{"formula": "Ca2LuS3", "sg": "#164", "xc": "r²SCAN", "volume [Å³/atom]": 21.5}
{"formula": "TiVRe2", "sg": "#225", "xc": "PBEsol", "volume [Å³/atom]": 14.1}
{"formula": "GeO2", "sg": "#31", "xc": "HSE06", "volume [Å³/atom]": 9.5, "experiment": "GeO2 (P42/mnm): volume = 9.23 Å³/atom (diffraction)"}
{"formula": "AcAlN2", "sg": "P212121", "xc": "r²SCAN", "volume [Å³/atom]": 15.7}
{"formula": "Sn3As4", "sg": "#215", "xc": "r²SCAN", "volume [Å³/atom]": 28.1}
{"formula": "RhVO4", "sg": "#78", "xc": "r²SCAN", "volume [Å³/atom]": 10.3}
{"formula": "SrGeO3", "sg": "#2", "xc": "r²SCAN", "volume [Å³/atom]": 15.1, "experiment": "volume = 15.06 Å³/atom (diffraction)"}
{"formula": "Sc3HfN4", "sg": "#221", "xc": "r²SCAN", "volume [Å³/atom]": 11.4}
{"formula": "L12 ZrIr3", "xc": "r²SCAN", "volume [Å³/atom]": 15.5, "experiment": "volume = 15.29 Å³/atom (diffraction)"}
{"formula": "Ba4Bi2N", "sg": "I4/mmm", "xc": "r2SCAN+rVV10", "volume [Å³/atom]": 37.3}
{"formula": "Au4InGa3O8", "sg": "P63/mmc", "xc": "r²SCAN", "volume [Å³/atom]": 12.7}
{"formula": "AgGaAlP5", "sg": "#82", "xc": "r²SCAN", "volume [Å³/atom]": 19.8}
{"formula": "RbTaO3", "sg": "R-3", "xc": "HSE06", "volume [Å³/atom]": 16.5, "experiment": "RbTaO3 (C2/m): volume = 16.53 Å³/atom (diffraction)"}
{"formula": "Heusler LaAu2In", "xc": "r²SCAN", "volume [Å³/atom]": 23.3}
{"formula": "Na3OI", "sg": "#62", "xc": "r²SCAN", "volume [Å³/atom]": 23.1}
{"formula": "ScNi2B2C", "sg": "Cmcm", "xc": "r²SCAN", "volume [Å³/atom]": 10.2}
{"formula": "WSeS", "sg": "R3m", "xc": "HSE06+D3", "volume [Å³/atom]": 17.8}
{"formula": "TaWOsB", "sg": "Cmc21", "xc": "PBEsol", "volume [Å³/atom]": 13.1}
{"formula": "SrBeSiO(BO3)2", "sg": "#146", "xc": "r²SCAN", "volume [Å³/atom]": 12.7}
{"formula": "BeAl4", "sg": "#87", "xc": "r²SCAN", "volume [Å³/atom]": 14.6}
{"formula": "Be2PdS3", "sg": "#115", "xc": "HSE06", "volume [Å³/atom]": 15.7}
{"formula": "CsInBi2Sb2", "sg": "Pnma", "xc": "r²SCAN", "volume [Å³/atom]": 40.4}
{"formula": "Y7ScO12", "sg": "#148", "xc": "HSE06", "volume [Å³/atom]": 14.4}
{"formula": "PbBeBr4", "sg": "#141", "xc": "r2SCAN+rVV10", "volume [Å³/atom]": 30.2}
{"formula": "Ta4Co25", "sg": "I-43m", "xc": "r²SCAN", "volume [Å³/atom]": 11.6}
{"formula": "Mn5Sc2S8", "sg": "#139", "xc": "r²SCAN", "volume [Å³/atom]": 18.4}
{"formula": "Ga4Ge3O12", "sg": "C2/m", "xc": "HSE06", "volume [Å³/atom]": 10.2}
{"formula": "CsIn(TeO3)BrCl", "sg": "#2", "xc": "HSE06", "volume [Å³/atom]": 26.0}
{"formula": "Hf3TaC4", "sg": "#166", "xc": "r²SCAN", "volume [Å³/atom]": 12.1}
{"formula": "BaRh2Ge2", "sg": "#139", "xc": "r²SCAN", "volume [Å³/atom]": 21.4}
{"formula": "ordered Hf0.25Zr0.75N", "sg": "#164", "xc": "r²SCAN", "volume [Å³/atom]": 12.0}
{"formula": "VO2F", "sg": "#55", "xc": "r2SCAN+U", "volume [Å³/atom]": 13.6}